When CdCr₂Se₄ spinel is calculated with revPBE, the high-frequency dielectric constant ε∞ is 12.2. In experiments on CdCr2Se4 (Fd-3m), the electronic permittivity is 9 (spinel, 300 K).
When tetragonal scheelite BiVO₄ [I4₁/a] (geometry: r2SCAN) is calculated with r2SCAN with independent particles and HSE06's gap, the high-frequency dielectric constant ε∞ is 6.11.
When cubic BAs is calculated with PBE0, the high-frequency dielectric constant ε∞ is 8.80.
When ZrTe₃O₈ [Ia3̄] is calculated with PBE+D3, the high-frequency dielectric constant ε∞ is 4.98.
When 3C-SiC is calculated with r2SCANh, the high-frequency dielectric constant ε∞ is 6.28. In experiments on SiC (F-43m), the electronic permittivity is 6.52 (3C, 300 K).
We ran PBE on CsCl-type TlCl and found that its high-frequency dielectric constant ε∞ is 5.05. As measured, it has an electronic permittivity of 5.
When antifluorite Mg₂Sn [Fm3̄m] is calculated with HSEsol, the high-frequency dielectric constant ε∞ is 15.4. When it is measured, the electronic permittivity is 15.5.
When manganocolumbite (MnNb₂O₆) is calculated with B3LYP, the high-frequency dielectric constant ε∞ is 4.81.
We ran r²SCAN on B2 CsCl (using r2SCAN+D4 cell and atomic positions) and found that its high-frequency dielectric constant ε∞ is 2.72. Measurements on it find an electronic permittivity of 2.62 (square of refractive index).
When GaP is calculated with revPBE+D3, the high-frequency dielectric constant ε∞ is 10.1. Experimentally, it has an electronic permittivity of 9.1 (optical dielectric constant).
We ran revPBE+D3 on brown phase BaNd₂CuO₅ and found that its high-frequency dielectric constant ε∞ is 5.51.
When α-LiFePO₄ is calculated with revPBE, the high-frequency dielectric constant ε∞ is 3.60.
When Sr(NO3)2 [Pa-3] is calculated with HSE06+D3, the high-frequency dielectric constant ε∞ is 2.41. Experimentally, it has an electronic permittivity of 2.46.
When orthorhombic I [Cmce] is calculated with r2SCANh, the high-frequency dielectric constant ε∞ is 7.21.
When chalcopyrite ZnSiP2 [I-42d] is calculated with revPBE+D3, the high-frequency dielectric constant ε∞ is 10.3. As measured, it has an electronic permittivity of 9.26 (in the basal plane, 300 K, infrared reflectivity).
We ran PBE+D3 on CdCr₂S₄ thiospinel (remark: D3 may have made this false) and found that its high-frequency dielectric constant ε∞ is 10.3. Measurements on it find an electronic permittivity of 7 (normal cubic spinel, single crystal, 300 K, far-infrared reflectivity fit).
When rhombohedral Sb₂Te₃ [R3̄m] (structure relaxed with r2SCAN+rVV10) is calculated with r²SCAN (remark: on the structure from r²SCAN+rVV10), the high-frequency dielectric constant ε∞ is 38.2. In the lab, it shows an electronic permittivity of 51 (in the basal plane).
When beryllonite (NaBePO₄) is calculated with revPBE+D3, the high-frequency dielectric constant ε∞ is 2.53.
When double perovskite Sr₂YTaO₆ (structure relaxed with r2SCAN+rVV10) is calculated with r²SCAN, the high-frequency dielectric constant ε∞ is 4.04.
We ran revPBE+D3 on wurtzite CdSe [P6₃mc] and found that its high-frequency dielectric constant ε∞ is 7.15. Experimentally, CdSe (P63mc) has an electronic permittivity of 6.1 (wurtzite, directional average).
When CsCl-type CsBr [Pm3̄m] is calculated with revPBE+D3, the high-frequency dielectric constant ε∞ is 2.92. As measured, it has an electronic permittivity of 2.78 (CsCl structure, 290 K).
When alpha-BeO is calculated with r²SCAN, the high-frequency dielectric constant ε∞ is 2.95. When it is measured, the electronic permittivity is 3 (optical dielectric constant).
When BaLa2ZnO5 [I4/mcm] is calculated with LDA, the high-frequency dielectric constant ε∞ is 4.90.
When 7M-Ca₂Ta₂O₇ is calculated with PBE, the high-frequency dielectric constant ε∞ is 4.64.